DFT results

Task: estimate the PET-MAD-S 1.6 (machine-learned potential) result for InNaCs2I4 in P2/m (remark: without LO-TO splitting).
Answer: ω_max(Γ) 112 1/cm

Q: What does vdW-DF-cx give for BaGeO in R-3m (in the BaGeF lattice)?
A: The calculated E_g is 0.00 eV.

Task: estimate the r2SCAN+SOC result for Ni5Ta in P-62m (uniaxial strain ε = -3% along [0001]).
Answer: elastic strain energy 10.44 meV per atom and tension-positive uniaxial stress -9.756 GPa

Q: What does PBEsol give for NaLi3H4 in Pm-3m?
A: The atomic volume is 9.6 Å³ per atom.

Q: What does PBEsol give for PtSe in R3m (+2% biaxial strain in the (0001) plane)?
A: The atomic volume is 19.2 Å³ per atom.

Task: estimate the r2SCAN+D3(BJ) result for Ti3S3Se2Te in R3 (at 0.5 GPa) (remark: without LO-TO splitting).
Answer: ω_max(Γ) 364 1/cm

Q: What does PET-OMat-S (machine-learned potential) give for Au2AgPdIn2 in P-4m2?
A: The enthalpy of formation is -0.15 eV atom⁻¹.

Q: What does PBEsol+DMFT give for Co2GaGe2 in P-3m1?
A: The largest paramagnetic-state d-shell local moment at long times is 0.071 μ_B, the largest instantaneous d-electron local moment is 1.344 μ_B and the effective mass enhancement is 1.273.

Q: What does r²SCAN give for GaB2N2P in I-4m2 (on the lattice of AlB2N2P)?
A: The ⟨d_NN⟩ is 1.765 Å and the average distance from the Ga site to its 4 nearest neighbors is 1.901 Å.

Q: What does HSE06 give for GaNiBa in P-6m2?
A: The calculated E_g is 0.00 eV.

Q: What does PBEsol give for Ga3GeCN3 in Pm (remark: without LO-TO splitting)?
A: The ω_max(Γ) is 736 1/cm.

Q: What does HSE06 give for ZrHfPb2O6 in P1 (at 3 GPa)?
A: The calculated E_g^dir is 3.858 eV.

Q: What does HSE06 give for theta-TaN in P-6m2?
A: The atomic volume is 10.7 Å³ per atom.
In experiments on TaN (P-6m2), the volume is 10.78 Å³/atom (diffraction).

Task: estimate the PBEsol+U result for ZrTi2Sr3O9 in P-3m1.
Answer: ⟨ε_∞⟩ 5.374, n_avg (long-wavelength limit, mean over directions) 2.318 and optical anisotropy Δn (n_e − n_o) 0.000

Task: estimate the PBEsol result for ordered Ba0.25Ca0.75O in P63/mmc.
Answer: ⟨ε_∞⟩ 4.272 and n_avg (long-wavelength limit, mean over directions) 2.067

Task: estimate the HSEsol result for K4Sr4AsPBi2 in I4mm.
Answer: calculated E_g 1.31 eV